Rb2Al2BiAsH2 in Pc, 2 + 2 superlattice by DFT (PBEsol) → E_form -0.34 eV atom⁻¹
Ni1 Pt1 Ru1 V1 in Pmmm by TM (remark: doubtful: it includes the strain energy of another functional's geometry) → E_form -0.31 eV atom⁻¹
Au1 Cu1 Ni2 Sn8 in P4/mmm, 1 + 1 superlattice by DFT (PBEsol) → E_form -0.14 eV atom⁻¹
Ge1 Pt1 Si1 Y1 in Amm2, 1 + 1 superlattice by DFT (PBEsol) → E_form -0.93 eV atom⁻¹
Ag1 Au1 Fr1 K1 Te2 in P3m1, 1 + 1 superlattice by HSE06 hybrid DFT → E_form -0.74 eV atom⁻¹
LaNi2Pb in Pmma by r2SCAN meta-GGA → E_form -0.40 eV atom⁻¹
B31 rhodium germanide by HSE06 hybrid DFT → E_form -0.75 eV atom⁻¹ [experimental value: formation enthalpy -110 kJ/mol (by direct synthesis calorimetry)]
Li4AgAuSb2 in P-4m2, 2 + 2 superlattice by r2SCAN meta-GGA → E_form -0.56 eV atom⁻¹
CsCl-type HfRu by DFT (PBEsol) → E_form -0.76 eV atom⁻¹ [experimental value: formation enthalpy -183.6 kJ/mol, or -0.9514 eV/atom (calorimetry)]
chalcopyrite magnesium silicon arsenide by HSE06 hybrid DFT → E_form -0.41 eV atom⁻¹
Al1 Cr5 Ga1 Mo1 in P-4m2, 2 + 2 superlattice by TM → E_form -0.04 eV atom⁻¹
tetragonal barium tungstate by DFT (PBEsol) → E_form -2.68 eV atom⁻¹ [experimental value: formation enthalpy -402 kcal/mol (298 K)]
Pt1 Rh2 Ti4 in R-3m by r2SCAN meta-GGA → E_form -0.66 eV atom⁻¹
Br3 Cl3 Ge1 Li1 Na1 Pb1 in R3, 2 + 2 superlattice by r2SCAN meta-GGA → E_form -1.39 eV atom⁻¹
Zn2Sn2PBi2Sb in P1 by r2SCAN meta-GGA (remark: doubtful: it includes the strain energy of another functional's geometry) → E_form -0.04 eV atom⁻¹
Mg2 Pt3 Ta1 in P4/mmm by HSE06 hybrid DFT → E_form -0.89 eV atom⁻¹